{"formula": "PbSrSTe", "sg": "R3m, #160", "xc": "DFT-LDA", "cell volume per atom [A^3/atom]": 29.9}
{"formula": "La2Zr2O7", "sg": "Fd-3m", "case": "at 6 GPa", "expt.": "La2Zr2O7 (Fd-3m) at ambient pressure: volume = 14.26 Å³/atom (diffraction)", "xc": "r2SCAN meta-GGA", "cell volume per atom [A^3/atom]": 13.9}
{"formula": "C15 ZrCo2", "sg": "Fd-3m, #227", "case": "+1.5% biaxial strain in the (001) plane", "xc": "HSE06 hybrid DFT", "remark": "without LO-TO splitting", "highest phonon wavenumber at q = 0 (without LO–TO splitting) [cm^-1]": 307}
{"formula": "Nb3Ni4", "sg": "I4/mmm, #139", "xc": "MACE-MPA-0 (machine-learned potential)", "second-order elastic constant C44 [GPa]": 81.69, "isotropic Poisson ratio (VRH)": 0.341}
{"formula": "MoIrSi", "sg": "Pnma, #62", "case": "on the lattice of MoCoSi", "xc": "HSE06 hybrid DFT", "computed energy gap [eV]": 0.00}
{"formula": "FePb4", "sg": "P4/mcc", "xc": "HSE03", "remark": "doubtful", "B0 [GPa]": 38}
{"formula": "MgCd3Te4", "sg": "I-42m, #121", "xc": "HSE06 hybrid DFT", "computed energy gap [eV]": 1.93}
{"formula": "molybdenum oxytetrafluoride (MoOF4)", "sg": "C2/c, #15", "xc": "r2SCAN+rVV10", "mean distance between the molybdenum site and the 5 closest atoms [angstrom]": 1.819}
{"formula": "Nb4Co5Ni3", "sg": "Pm", "xc": "SevenNet-0 (machine-learned potential)", "formation energy [eV atom⁻¹]": -0.19}
{"formula": "Cu2CdSiSeS3", "sg": "P1", "xc": "DFT (PBEsol)", "hole effective mass (harmonic mean over directions) [m₀]": 0.396}
{"formula": "L10 FeNi", "sg": "P4/mmm", "expt.": "Fe0.5Ni0.5 (alloy, Fm-3m): saturation moment per atom = 1.56 μB (single crystal, 300 K, disordered, volume magnetization)", "xc": "N12-SX", "magnetization M [μ_B/atom]": 1.70}
{"formula": "W2Mo2S2Te5Se", "sg": "Cm, #8", "case": "-1.5% biaxial strain in the (001) plane", "xc": "HSE06+D3", "cell volume per atom [A^3/atom]": 22.6}